Relaxed structures from a DFT study of Ge on Se's site in Bi2Se3 (R-3m)

They can include metastable forms and reference structures, such as a clean host or a free molecule. Learned potentials proposed many of the starting structures, and made any amorphous part.

A periodic cell (Bi38GeSe56, charge +2), relaxed in r2SCAN+rVV10:
95
Lattice="-4.1447 9.5717 -9.76 -14.5063 3.5894 0 -4.1447 11.9646 9.76" pbc="T T T"
Bi -16.543 11.99 -7.866
Bi -8.347 11.98 -7.874
Bi -12.46 11.973 -7.84
Se -4.235 7.222 -6.383
Se -6.217 10.667 -6.385
Se -14.531 10.769 -6.301
Se -10.39 10.78 -6.301
Se -16.607 14.333 -6.262
Se -8.286 14.321 -6.26
Se -12.448 14.359 -6.257
Ge -6.314 8.301 -4.882
Se -10.332 6.011 -3.492
Se -12.425 9.58 -3.465
Se -10.361 13.129 -3.491
Se -12.464 16.728 -3.52
Se -8.28 16.715 -3.517
Se -16.603 9.625 -3.444
Se -14.553 13.14 -3.439
Se -6.189 13.094 -3.445
Se -16.626 16.699 -3.444
Se -6.226 6.026 -3.34
Se -8.261 9.558 -3.342
Bi -10.371 15.538 -1.998
Bi -12.468 19.137 -2.002
Bi -8.28 19.116 -2.003
Bi -8.331 4.796 -1.89
Bi -4.076 4.764 -1.873
Bi -14.527 8.398 -1.933
Bi -10.38 8.364 -1.865
Bi -12.454 11.946 -1.931
Bi -16.675 12.034 -1.879
Bi -8.282 12.023 -1.895
Bi -18.657 15.386 -1.895
Bi -6.194 15.528 -1.932
Bi -14.527 15.552 -1.93
Bi -16.592 19.101 -1.924
Bi -6.044 8.481 -1.66
Se -10.358 17.909 -0.081
Se -12.467 21.56 -0.083
Se -10.398 3.595 0
Se -6.219 3.583 0.022
Se -2.077 3.584 -0.016
Se -12.457 7.165 -0.001
Se -8.3 7.175 0.046
Se -14.558 10.8 -0.031
Se -10.375 10.757 0.021
Se -16.593 14.354 0.026
Se -12.428 14.384 0.039
Se -8.3 14.364 0.011
Se -18.656 17.905 -0.022
Se -14.496 17.957 -0.009
Se -20.729 21.523 -0.03
Se -16.555 21.529 0.019
Se -4.122 7.183 0.055
Se -6.205 10.792 0.056
Bi -10.345 20.36 1.525
Bi -14.451 5.967 1.91
Bi -10.341 6.006 1.939
Bi -12.45 9.595 1.902
Bi -10.365 13.14 1.932
Bi -14.513 13.16 1.944
Bi -12.415 16.667 1.867
Bi -8.312 16.713 1.882
Bi -16.559 16.773 1.918
Bi -18.674 20.324 1.876
Bi -14.573 20.405 1.859
Bi -6.228 5.974 1.983
Bi -16.562 9.534 1.979
Bi -8.312 9.576 1.983
Bi -4.128 9.579 2.023
Bi -6.216 13.181 1.992
Se -16.575 19.17 3.449
Se -12.296 19.23 3.4
Se -14.498 8.344 3.483
Se -10.388 8.39 3.49
Se -6.226 8.372 3.525
Se -16.558 11.94 3.521
Se -12.453 11.961 3.484
Se -8.298 11.976 3.518
Se -10.362 15.541 3.463
Se -18.627 15.588 3.516
Se -14.482 15.57 3.471
Se -6.233 15.577 3.477
Se -10.4 10.771 6.25
Se -6.217 10.763 6.232
Se -16.55 14.355 6.232
Se -18.641 17.986 6.231
Se -14.507 10.752 6.274
Se -12.464 14.391 6.267
Se -8.297 14.392 6.254
Bi -14.533 13.154 7.8
Bi -10.388 13.184 7.767
Bi -6.209 13.174 7.756
Bi -16.571 16.776 7.757
Se -18.61 15.578 9.668

A periodic cell (Bi38GeSe56, charge +4), relaxed in r2SCAN+rVV10:
95
Lattice="-4.1447 9.5717 -9.76 -14.5063 3.5894 0 -4.1447 11.9646 9.76" pbc="T T T"
Bi -8.482 12.027 -7.946
Bi -12.486 11.947 -7.841
Bi -16.628 11.977 -7.846
Se -6.215 10.774 -6.449
Se -4.161 7.193 -6.276
Se -14.548 10.749 -6.26
Se -10.4 10.783 -6.292
Se -16.596 14.338 -6.283
Se -8.332 14.354 -6.259
Se -12.476 14.341 -6.243
Ge -5.855 10.58 -4.04
Se -10.401 5.975 -3.522
Se -6.235 5.993 -3.452
Se -12.456 9.55 -3.519
Se -16.601 9.571 -3.5
Se -8.152 9.642 -3.501
Se -6.2 13.018 -3.486
Se -14.508 13.142 -3.484
Se -10.335 13.16 -3.486
Se -12.45 16.744 -3.498
Se -8.298 16.763 -3.492
Se -16.595 16.743 -3.434
Bi -8.366 4.748 -2.016
Bi -14.557 8.309 -2.011
Bi -12.408 11.974 -1.968
Bi -10.381 15.533 -1.959
Bi -8.324 19.168 -1.976
Bi -4.156 4.769 -1.942
Bi -10.512 8.332 -1.922
Bi -16.451 11.895 -1.87
Bi -14.479 15.558 -1.907
Bi -6.241 15.712 -1.868
Bi -12.45 19.137 -1.941
Bi -16.545 19.189 -1.949
Bi -8.345 12.002 -1.763
Bi -6.306 8.228 -1.706
Bi -18.553 15.692 -1.706
Se -12.404 7.211 -0.074
Se -8.265 7.214 -0.071
Se -14.638 10.817 -0.124
Se -20.733 21.478 -0.055
Se -10.379 3.609 -0.01
Se -6.254 3.6 0.019
Se -2.062 3.582 -0.001
Se -4.167 7.154 0.041
Se -10.378 10.749 -0.026
Se -16.574 14.349 0.044
Se -12.433 14.325 -0.002
Se -8.29 14.364 0.013
Se -18.662 17.876 -0.049
Se -14.523 17.934 0.009
Se -10.37 17.924 0.015
Se -16.602 21.526 0.003
Se -12.453 21.541 -0.002
Se -6.245 10.758 0.066
Bi -14.467 6.041 1.827
Bi -10.399 20.174 1.827
Bi -12.461 16.72 1.926
Bi -14.522 20.329 1.919
Bi -10.377 5.921 1.993
Bi -6.229 6.005 1.998
Bi -16.629 9.554 1.964
Bi -12.397 9.569 2.011
Bi -8.273 9.613 1.987
Bi -4.144 9.568 1.995
Bi -6.233 13.132 2.012
Bi -14.518 13.165 1.985
Bi -10.384 13.173 1.95
Bi -16.562 16.731 1.996
Bi -8.3 16.713 1.997
Bi -18.646 20.363 2.017
Se -14.493 8.364 3.471
Se -10.411 8.36 3.517
Se -6.245 8.386 3.543
Se -16.579 11.942 3.52
Se -12.436 11.949 3.519
Se -8.313 11.966 3.536
Se -18.654 15.545 3.538
Se -14.511 15.534 3.531
Se -10.379 15.54 3.512
Se -6.22 15.553 3.534
Se -16.582 19.146 3.515
Se -12.437 19.113 3.473
Se -10.358 10.774 6.248
Se -6.251 10.765 6.249
Se -16.596 14.33 6.236
Se -12.44 14.341 6.229
Se -18.682 17.905 6.222
Se -14.517 10.784 6.279
Se -8.308 14.356 6.258
Bi -6.252 13.149 7.805
Bi -14.499 13.174 7.805
Bi -10.366 13.152 7.814
Bi -16.625 16.692 7.779
Se -18.65 15.557 9.75

A periodic cell (Bi38GeSe56, charge -1, atomic moments summing to 0.7 μB), relaxed in r2SCAN+rVV10:
95
Lattice="-4.1447 9.5717 -9.76 -14.5063 3.5894 0 -4.1447 11.9646 9.76" pbc="T T T"
Bi -16.572 11.96 -7.817
Bi -12.46 11.965 -7.822
Bi -8.299 11.961 -7.824
Se -4.158 7.186 -6.256
Se -6.207 10.745 -6.255
Se -14.511 10.773 -6.275
Se -10.372 10.763 -6.279
Se -12.419 14.356 -6.283
Se -8.294 14.36 -6.303
Se -16.627 14.332 -6.245
Ge -4.144 9.568 -3.802
Se -16.569 9.524 -3.552
Se -14.474 13.167 -3.557
Se -6.252 13.183 -3.554
Se -16.551 16.772 -3.559
Se -6.235 5.933 -3.545
Se -10.364 5.97 -3.494
Se -12.431 9.557 -3.496
Se -8.334 9.574 -3.548
Se -10.369 13.152 -3.494
Se -8.282 16.746 -3.502
Se -12.433 16.751 -3.505
Bi -6.16 8.405 -2.19
Bi -16.638 11.993 -2.189
Bi -18.653 15.483 -2.189
Bi -14.521 15.543 -1.951
Bi -10.364 15.553 -1.954
Bi -12.435 4.781 -1.931
Bi -8.29 4.787 -1.929
Bi -4.141 4.793 -1.939
Bi -14.507 8.381 -1.933
Bi -10.357 8.364 -1.932
Bi -12.448 11.956 -1.943
Bi -8.281 11.956 -1.939
Bi -6.208 15.544 -1.942
Bi -16.592 19.133 -1.947
Bi -12.43 19.14 -1.948
Bi -8.288 19.137 -1.938
Se -10.371 3.575 -0.003
Se -6.205 3.575 -0.014
Se -2.086 3.577 -0.022
Se -8.336 7.144 0.023
Se -12.442 7.164 -0.006
Se -4.148 7.158 -0.024
Se -14.479 10.741 0.008
Se -10.36 10.765 -0.026
Se -6.23 10.768 -0.029
Se -16.57 14.357 -0.03
Se -12.439 14.356 -0.029
Se -8.296 14.357 -0.023
Se -14.504 17.939 -0.024
Se -10.364 17.941 -0.011
Se -18.654 17.979 0.006
Se -20.734 21.532 -0.008
Se -16.581 21.532 -0.012
Se -12.435 21.53 -0.01
Se -8.3 21.525 -0.008
Bi -14.499 5.98 1.941
Bi -10.329 6.011 1.934
Bi -6.206 6 1.876
Bi -16.6 9.588 1.866
Bi -12.468 9.577 1.913
Bi -8.28 9.562 1.883
Bi -4.155 9.56 1.851
Bi -14.541 13.149 1.866
Bi -10.375 13.134 1.928
Bi -6.212 13.121 1.863
Bi -16.603 16.715 1.867
Bi -12.45 16.731 1.918
Bi -8.287 16.729 1.935
Bi -18.658 20.287 1.9
Bi -14.528 20.328 1.924
Bi -10.37 20.327 1.921
Se -6.203 8.378 3.449
Se -16.598 11.966 3.444
Se -18.658 15.528 3.443
Se -14.521 8.372 3.473
Se -10.344 8.377 3.476
Se -12.443 11.965 3.472
Se -8.285 11.955 3.456
Se -14.525 15.538 3.45
Se -10.37 15.535 3.476
Se -6.229 15.531 3.469
Se -16.58 19.126 3.47
Se -12.45 19.127 3.474
Se -14.508 10.769 6.253
Se -10.366 10.758 6.259
Se -6.212 10.761 6.252
Se -16.578 14.352 6.263
Se -12.437 14.355 6.27
Se -8.292 14.35 6.262
Se -18.647 17.942 6.268
Bi -10.359 13.149 7.818
Bi -14.506 13.16 7.828
Bi -6.218 13.153 7.816

A periodic cell (Bi38GeSe56, charge +1, atomic moments summing to 0.6 μB), relaxed in r2SCAN+rVV10:
95
Lattice="-4.1447 9.5717 -9.76 -14.5063 3.5894 0 -4.1447 11.9646 9.76" pbc="T T T"
Se -4.154 9.576 -9.722
Bi -16.614 11.866 -7.803
Bi -12.47 11.963 -7.805
Bi -8.341 11.957 -7.809
Se -14.517 10.756 -6.259
Se -12.411 14.402 -6.262
Se -8.277 14.367 -6.254
Se -4.175 7.149 -6.23
Se -6.244 10.747 -6.225
Se -10.38 10.764 -6.241
Se -16.767 14.258 -6.077
Ge -18.232 13.419 -4.192
Se -10.388 5.952 -3.478
Se -16.559 9.5 -3.538
Se -12.462 9.56 -3.49
Se -14.416 13.17 -3.538
Se -10.361 13.156 -3.478
Se -6.251 13.221 -3.547
Se -16.525 16.845 -3.536
Se -12.429 16.762 -3.481
Se -8.282 16.767 -3.482
Se -6.263 5.971 -3.432
Se -8.307 9.519 -3.438
Bi -16.575 11.989 -2.258
Bi -18.622 15.559 -2.243
Bi -8.35 4.698 -1.934
Bi -12.463 4.769 -1.907
Bi -4.16 4.781 -1.912
Bi -14.512 8.362 -1.899
Bi -10.459 8.354 -1.938
Bi -12.413 11.957 -1.904
Bi -8.289 11.961 -1.913
Bi -14.496 15.57 -1.897
Bi -10.355 15.56 -1.939
Bi -6.216 15.558 -1.925
Bi -12.43 19.145 -1.93
Bi -8.301 19.148 -1.92
Bi -16.581 19.184 -1.903
Bi -6.401 8.273 -1.783
Se -6.213 3.595 0.017
Se -2.074 3.575 0.035
Se -12.414 7.156 0.036
Se -8.304 7.165 0.006
Se -4.157 7.178 -0.016
Se -6.214 10.748 -0.036
Se -14.494 10.755 0.009
Se -10.338 10.761 -0.008
Se -16.572 14.357 -0.033
Se -12.434 14.363 -0.015
Se -8.293 14.353 -0.006
Se -14.498 17.944 -0.007
Se -10.364 17.945 0.019
Se -18.654 17.961 -0.003
Se -12.439 21.54 0.025
Se -20.74 21.552 0.043
Se -16.579 21.559 0.034
Se -10.368 3.621 0.054
Bi -6.129 6.008 1.941
Bi -16.58 9.602 1.921
Bi -12.474 9.598 1.902
Bi -8.233 9.636 1.946
Bi -4.114 9.591 1.893
Bi -14.539 13.17 1.881
Bi -6.2 13.152 1.907
Bi -16.591 16.714 1.876
Bi -8.314 16.697 1.949
Bi -18.643 20.274 1.926
Bi -10.395 20.31 1.932
Bi -14.603 5.989 1.958
Bi -10.385 13.142 1.953
Bi -12.457 16.739 1.952
Bi -14.535 20.33 1.968
Bi -10.327 6.024 2.057
Se -14.523 8.401 3.487
Se -10.312 8.397 3.483
Se -6.176 8.403 3.48
Se -16.581 11.984 3.478
Se -12.447 11.968 3.482
Se -8.276 11.983 3.501
Se -18.646 15.549 3.47
Se -14.53 15.543 3.474
Se -10.38 15.533 3.51
Se -6.223 15.512 3.487
Se -16.581 19.116 3.497
Se -12.447 19.127 3.51
Se -14.509 10.797 6.291
Se -10.36 10.779 6.284
Se -6.212 10.771 6.273
Se -12.452 14.323 6.271
Se -16.584 14.354 6.287
Se -8.29 14.353 6.287
Se -18.653 17.938 6.291
Bi -6.218 13.147 7.841
Bi -10.35 13.156 7.844
Bi -14.527 13.165 7.859

A periodic cell (Bi38GeSe56, charge +3, atomic moments summing to 0.7 μB), relaxed in r2SCAN+rVV10:
95
Lattice="-4.1447 9.5717 -9.76 -14.5063 3.5894 0 -4.1447 11.9646 9.76" pbc="T T T"
Bi -16.552 11.945 -7.956
Bi -8.405 12.012 -7.899
Bi -12.449 11.951 -7.796
Se -14.536 10.725 -6.272
Se -10.372 10.775 -6.264
Se -12.461 14.368 -6.261
Se -4.148 7.316 -6.22
Se -6.083 10.695 -6.207
Se -16.671 14.288 -6.245
Se -8.302 14.342 -6.233
Ge -4.138 9.562 -5.012
Se -10.329 5.989 -3.5
Se -6.203 6.017 -3.453
Se -16.576 9.582 -3.463
Se -12.415 9.565 -3.494
Se -8.246 9.572 -3.455
Se -14.526 13.135 -3.453
Se -10.344 13.161 -3.488
Se -6.199 13.162 -3.457
Se -16.601 16.743 -3.452
Se -12.447 16.745 -3.486
Se -8.302 16.747 -3.509
Bi -8.298 4.809 -1.989
Bi -14.489 8.347 -1.969
Bi -10.376 15.546 -1.954
Bi -6.226 15.58 -1.984
Bi -8.288 19.149 -1.963
Bi -4.13 4.799 -1.93
Bi -10.355 8.402 -1.945
Bi -6.12 8.416 -1.9
Bi -8.276 11.931 -1.929
Bi -12.403 11.978 -1.935
Bi -14.507 15.549 -1.903
Bi -12.437 19.134 -1.94
Bi -16.547 19.163 -1.931
Bi -16.497 11.92 -1.818
Bi -18.638 15.65 -1.822
Se -14.609 10.816 -0.081
Se -18.653 17.824 -0.079
Se -10.357 3.599 0.019
Se -2.067 3.584 0.027
Se -12.432 7.185 0.002
Se -8.269 7.187 0.03
Se -4.172 7.172 0.041
Se -10.367 10.768 0.003
Se -6.235 10.752 0.037
Se -12.432 14.344 0.01
Se -16.58 14.35 0.035
Se -14.51 17.944 0.011
Se -10.352 17.947 0.022
Se -20.722 21.53 0.008
Se -16.588 21.528 0.008
Se -12.43 21.545 0.024
Se -6.183 3.568 0.09
Se -8.286 14.399 0.073
Bi -14.499 6.032 1.823
Bi -10.237 6.04 1.829
Bi -10.422 20.305 1.827
Bi -8.3 16.609 1.86
Bi -12.44 16.741 1.938
Bi -14.529 20.329 1.943
Bi -6.2 6.014 2.012
Bi -16.608 9.566 1.985
Bi -12.405 9.561 1.983
Bi -8.271 9.618 1.971
Bi -4.139 9.567 1.99
Bi -10.398 13.14 1.961
Bi -6.214 13.116 2.011
Bi -14.519 13.178 1.979
Bi -16.557 16.728 1.979
Bi -18.649 20.352 1.979
Se -14.505 8.37 3.479
Se -10.38 8.377 3.49
Se -6.231 8.401 3.549
Se -16.577 11.961 3.533
Se -12.45 11.951 3.523
Se -8.303 11.97 3.541
Se -18.635 15.545 3.543
Se -10.358 15.539 3.49
Se -6.224 15.532 3.496
Se -14.497 15.552 3.53
Se -16.583 19.136 3.514
Se -12.427 19.146 3.473
Se -18.647 17.932 6.246
Se -14.498 10.772 6.265
Se -10.352 10.775 6.265
Se -6.224 10.769 6.266
Se -16.57 14.352 6.261
Se -12.42 14.365 6.272
Se -8.297 14.37 6.278
Bi -14.501 13.148 7.821
Bi -10.365 13.158 7.816
Bi -6.222 13.163 7.804
Bi -16.586 16.736 7.803
Se -18.634 15.557 9.737

A periodic cell (Bi20GeSe29), relaxed in r2SCAN+rVV10:
50
Lattice="-10.3616 3.5894 0 -4.1447 -4.7858 -9.76 -6.217 -5.9823 9.76" pbc="T T T"
Se -14.497 -1.2 -9.748
Bi -8.357 -2.396 -7.854
Bi -12.515 -2.447 -7.684
Se -14.565 -3.666 -6.256
Se -10.376 -3.598 -6.257
Se -6.296 -3.551 -6.273
Se -12.918 -0.268 -5.802
Ge -14.328 -1.111 -3.842
Se -16.604 -4.857 -3.511
Se -12.436 -4.832 -3.488
Se -8.32 -4.772 -3.531
Se -10.277 -1.213 -3.506
Se -6.242 -1.175 -3.508
Bi -6.195 -5.945 -2.269
Bi -4.086 -2.392 -2.153
Bi -12.413 -2.314 -2.185
Bi -18.673 -5.976 -1.88
Bi -14.528 -5.997 -1.891
Bi -10.367 -5.981 -1.891
Bi -8.236 -2.388 -1.869
Bi -10.352 1.226 -1.894
Se -8.179 -7.137 -0.087
Se -16.618 -7.169 0.018
Se -10.302 -3.625 0.022
Se -6.166 -3.605 -0.027
Se -12.421 0.016 0.008
Se -8.281 0.027 0.021
Se -12.392 -7.165 0.052
Se -14.581 -3.643 0.113
Se -4.142 0.043 0.052
Bi -8.258 -4.771 1.845
Bi -16.457 -4.665 1.87
Bi -10.375 -1.252 1.908
Bi -14.47 -1.163 1.93
Bi -6.211 -1.23 1.884
Bi -2.113 -1.221 1.876
Bi -12.387 -4.79 1.952
Bi -10.415 -8.406 2.066
Se -10.321 -5.978 3.505
Se -14.495 -5.929 3.463
Se -6.145 -5.942 3.47
Se -12.408 -2.38 3.499
Se -8.265 -2.406 3.457
Se -4.138 -2.368 3.49
Se -8.208 -7.1 6.247
Se -14.5 -3.601 6.306
Se -10.359 -3.579 6.303
Se -6.231 -3.594 6.306
Bi -12.432 -4.773 7.861
Bi -8.283 -4.765 7.87

A periodic cell (Bi38GeSe56), relaxed in r2SCAN+rVV10:
95
Lattice="-4.1447 9.5717 -9.76 -14.5063 3.5894 0 -4.1447 11.9646 9.76" pbc="T T T"
Se -4.182 9.567 -9.719
Bi -8.395 11.973 -7.853
Bi -12.509 11.983 -7.827
Bi -16.691 11.872 -7.72
Se -4.222 7.048 -6.289
Se -14.538 10.795 -6.259
Se -10.415 10.772 -6.289
Se -6.368 10.762 -6.284
Se -12.38 14.399 -6.314
Se -8.286 14.361 -6.311
Se -17.15 14.041 -5.809
Ge -3.921 9.72 -3.772
Se -6.252 5.91 -3.535
Se -16.572 9.525 -3.492
Se -8.374 9.552 -3.548
Se -10.358 13.146 -3.456
Se -14.407 13.179 -3.498
Se -6.235 13.211 -3.496
Se -16.517 16.848 -3.497
Se -12.424 16.764 -3.467
Se -8.284 16.768 -3.451
Se -10.415 5.957 -3.443
Se -12.447 9.553 -3.447
Bi -6.126 8.431 -2.412
Bi -16.521 12 -2.122
Bi -18.584 15.602 -2.116
Bi -8.346 4.744 -1.907
Bi -12.468 4.777 -1.876
Bi -4.142 4.81 -1.901
Bi -10.427 8.349 -1.9
Bi -14.512 8.364 -1.886
Bi -8.256 11.946 -1.905
Bi -12.399 11.962 -1.896
Bi -10.35 15.546 -1.939
Bi -14.479 15.575 -1.904
Bi -6.21 15.566 -1.915
Bi -12.431 19.149 -1.922
Bi -16.57 19.195 -1.899
Bi -8.299 19.158 -1.891
Se -6.212 10.744 -0.065
Se -10.389 3.588 0.011
Se -6.253 3.609 -0.018
Se -2.083 3.562 0.025
Se -12.456 7.158 0.019
Se -4.135 7.18 -0.046
Se -14.45 10.727 0.048
Se -10.339 10.742 -0.006
Se -8.303 14.306 -0.046
Se -16.559 14.366 -0.037
Se -12.432 14.352 -0.017
Se -14.508 17.948 -0.003
Se -10.385 17.94 0.007
Se -18.654 18.031 0.043
Se -12.458 21.529 0.016
Se -16.596 21.563 0.032
Se -8.378 7.129 0.082
Se -20.751 21.571 0.061
Bi -4.142 9.573 1.829
Bi -6.205 13.11 1.835
Bi -6.141 6.009 1.891
Bi -10.209 6.088 1.886
Bi -12.475 9.549 1.914
Bi -16.6 9.599 1.853
Bi -8.24 9.627 1.91
Bi -14.541 13.145 1.875
Bi -10.398 13.11 1.927
Bi -8.328 16.648 1.914
Bi -16.608 16.718 1.873
Bi -12.478 16.716 1.919
Bi -18.684 20.29 1.936
Bi -14.573 20.332 1.938
Bi -10.441 20.291 1.886
Bi -14.649 5.936 2.054
Se -6.165 8.395 3.43
Se -16.598 11.972 3.419
Se -18.659 15.53 3.419
Se -14.537 15.534 3.447
Se -14.54 8.373 3.475
Se -10.284 8.392 3.453
Se -12.451 11.95 3.459
Se -8.276 11.981 3.458
Se -10.394 15.503 3.464
Se -6.251 15.496 3.452
Se -16.593 19.113 3.475
Se -12.473 19.111 3.458
Se -14.515 10.79 6.311
Se -10.367 10.792 6.304
Se -6.218 10.772 6.302
Se -16.598 14.355 6.321
Se -12.465 14.353 6.307
Se -8.299 14.361 6.318
Se -18.671 17.94 6.322
Bi -14.527 13.175 7.878
Bi -10.36 13.18 7.854
Bi -6.225 13.157 7.86

A periodic cell (Bi20GeSe29), relaxed in r2SCAN+rVV10 with forces of up to 0.12 eV/Å left:
50
Lattice="-10.3616 3.5894 0 -4.1447 -4.7858 -9.76 -6.217 -5.9823 9.76" pbc="T T T"
Se -14.517 -1.211 -9.7
Bi -12.441 -2.413 -7.771
Bi -8.345 -2.439 -7.803
Se -10.394 -3.599 -6.259
Se -14.491 -3.614 -6.188
Se -12.381 0.029 -6.226
Se -6.05 -3.712 -6.009
Ge -4.372 -4.685 -4.251
Se -16.593 -4.855 -3.493
Se -8.393 -4.799 -3.523
Se -6.265 -1.149 -3.543
Se -12.409 -4.815 -3.419
Se -10.366 -1.21 -3.427
Bi -6.158 -5.89 -2.26
Bi -4.193 -2.498 -2.243
Bi -10.335 -6.056 -1.88
Bi -18.651 -5.975 -1.878
Bi -14.492 -5.977 -1.892
Bi -8.25 -2.39 -1.931
Bi -10.386 1.208 -1.888
Bi -12.329 -2.46 -1.798
Se -10.445 -3.541 -0.084
Se -14.508 -3.554 -0.014
Se -6.247 -3.576 0
Se -12.44 0.01 0.014
Se -8.307 0.001 0.011
Se -16.491 -7.238 0.142
Se -12.459 -7.191 0.064
Se -8.357 -7.209 0.087
Se -4.121 0.045 0.1
Bi -16.562 -4.762 1.948
Bi -14.501 -1.178 1.884
Bi -6.215 -1.247 1.892
Bi -10.289 -8.332 1.972
Bi -12.507 -4.798 1.952
Bi -8.234 -4.795 1.953
Bi -10.389 -1.184 1.962
Bi -2.052 -1.221 2.008
Se -14.538 -5.93 3.517
Se -10.369 -5.932 3.497
Se -6.217 -5.935 3.5
Se -12.468 -2.37 3.486
Se -8.293 -2.395 3.489
Se -4.166 -2.408 3.498
Se -8.271 -7.142 6.253
Se -6.196 -3.656 6.332
Se -14.484 -3.587 6.35
Se -10.353 -3.596 6.33
Bi -12.414 -4.806 7.881
Bi -8.312 -4.825 7.918

A periodic cell (Bi20GeSe29, charge +4), relaxed in r2SCAN+rVV10 with forces of up to 0.17 eV/Å left:
50
Lattice="-10.3616 3.5894 0 -4.1447 -4.7858 -9.76 -6.217 -5.9823 9.76" pbc="T T T"
Bi -12.425 -2.445 -7.919
Bi -8.422 -2.299 -7.839
Se -10.376 -3.569 -6.281
Se -6.038 -3.634 -6.156
Se -14.521 -3.446 -6.185
Se -12.58 -0.114 -6.164
Ge -14.466 -1.219 -4.906
Se -6.191 -1.176 -3.475
Se -16.592 -4.802 -3.445
Se -12.418 -4.754 -3.431
Se -8.289 -4.817 -3.438
Se -10.376 -1.245 -3.411
Bi -18.716 -6.016 -2
Bi -10.392 -6.046 -1.959
Bi -14.514 -5.973 -1.926
Bi -8.198 -2.387 -1.911
Bi -10.38 1.22 -1.898
Bi -6.338 -6.041 -1.841
Bi -12.279 -2.43 -1.827
Bi -4.143 -2.247 -1.827
Se -8.168 -7.135 -0.074
Se -4.152 -0.108 -0.081
Se -10.352 -10.739 0.001
Se -6.235 -3.602 0.038
Se -10.463 -3.505 -0.004
Se -8.308 -0.011 0.034
Se -16.535 -7.195 0.111
Se -12.416 -7.186 0.053
Se -14.562 -3.643 0.142
Se -12.43 0.016 0.081
Bi -10.396 -8.341 1.922
Bi -16.452 -4.692 1.917
Bi -10.367 -1.285 1.907
Bi -2.102 -1.24 1.871
Bi -12.418 -4.816 2.042
Bi -8.204 -4.792 2.048
Bi -14.465 -1.16 2.006
Bi -6.246 -1.226 1.981
Se -14.54 -6.011 3.543
Se -10.33 -5.994 3.531
Se -12.408 -2.387 3.534
Se -8.306 -2.394 3.528
Se -4.115 -2.349 3.517
Se -6.195 -5.963 3.564
Se -14.55 -3.619 6.238
Se -6.215 -3.598 6.222
Se -8.319 -7.167 6.312
Se -10.382 -3.569 6.277
Bi -8.296 -4.75 7.806
Bi -12.477 -4.744 7.771

A periodic cell (Bi38GeSe56, charge +4), relaxed in r2SCAN+rVV10:
95
Lattice="-4.1447 9.5717 -9.76 -14.5063 3.5894 0 -4.1447 11.9646 9.76" pbc="T T T"
Bi -16.561 11.944 -8.01
Bi -8.435 12.023 -7.933
Bi -12.461 11.962 -7.822
Se -4.138 7.363 -6.258
Se -14.549 10.741 -6.311
Se -10.375 10.787 -6.308
Se -12.477 14.388 -6.3
Se -8.301 14.361 -6.267
Se -6.039 10.694 -6.238
Se -16.647 14.314 -6.236
Ge -4.134 9.577 -5.069
Se -10.347 5.994 -3.497
Se -16.566 9.585 -3.453
Se -12.443 9.592 -3.499
Se -10.331 13.189 -3.478
Se -12.448 16.769 -3.476
Se -8.316 16.775 -3.508
Se -6.228 6.003 -3.432
Se -8.281 9.587 -3.431
Se -14.491 13.158 -3.437
Se -6.211 13.2 -3.443
Se -16.579 16.799 -3.443
Bi -8.335 4.765 -2.026
Bi -14.495 8.343 -1.974
Bi -10.424 8.421 -1.97
Bi -10.375 15.578 -1.954
Bi -6.234 15.617 -2.003
Bi -8.294 19.177 -1.973
Bi -4.118 4.812 -1.925
Bi -12.364 12.009 -1.933
Bi -8.269 11.95 -1.916
Bi -14.487 15.584 -1.894
Bi -16.534 19.212 -1.935
Bi -12.427 19.154 -1.942
Bi -6.346 8.3 -1.765
Bi -16.435 11.938 -1.832
Bi -18.606 15.731 -1.845
Se -14.615 10.836 -0.104
Se -18.659 17.837 -0.108
Se -10.364 3.624 0.012
Se -2.065 3.595 0.023
Se -12.424 7.189 -0.006
Se -8.264 7.204 -0.03
Se -4.167 7.183 0.029
Se -10.358 10.771 -0.013
Se -6.229 10.773 0.02
Se -16.578 14.37 0.011
Se -12.431 14.358 -0.012
Se -14.511 17.968 -0.01
Se -10.351 17.971 0.012
Se -20.736 21.56 0.002
Se -16.59 21.556 -0.006
Se -12.427 21.573 0.01
Se -6.174 3.581 0.088
Se -8.281 14.431 0.06
Bi -14.511 6.069 1.788
Bi -8.314 16.598 1.84
Bi -10.444 20.308 1.791
Bi -10.309 6.002 1.882
Bi -10.418 13.148 1.923
Bi -16.561 16.738 1.948
Bi -12.449 16.756 1.903
Bi -14.545 20.339 1.913
Bi -6.173 6.034 2.004
Bi -16.614 9.586 1.959
Bi -12.394 9.563 1.97
Bi -4.129 9.587 1.952
Bi -8.255 9.654 1.964
Bi -6.212 13.132 1.985
Bi -14.527 13.202 1.95
Bi -18.659 20.374 1.963
Se -14.496 8.382 3.437
Se -10.364 15.543 3.444
Se -12.425 19.159 3.429
Se -10.373 8.371 3.456
Se -6.215 8.425 3.51
Se -16.569 11.98 3.488
Se -12.452 11.959 3.478
Se -8.301 11.993 3.502
Se -6.223 15.546 3.458
Se -18.628 15.561 3.498
Se -14.498 15.57 3.487
Se -16.589 19.153 3.471
Se -18.655 17.948 6.242
Se -14.499 10.801 6.264
Se -10.347 10.799 6.269
Se -6.231 10.794 6.268
Se -16.577 14.368 6.264
Se -12.431 14.356 6.261
Se -8.296 14.394 6.286
Bi -14.514 13.154 7.817
Bi -10.353 13.177 7.808
Bi -6.221 13.18 7.797
Bi -16.607 16.745 7.792
Se -18.637 15.575 9.728
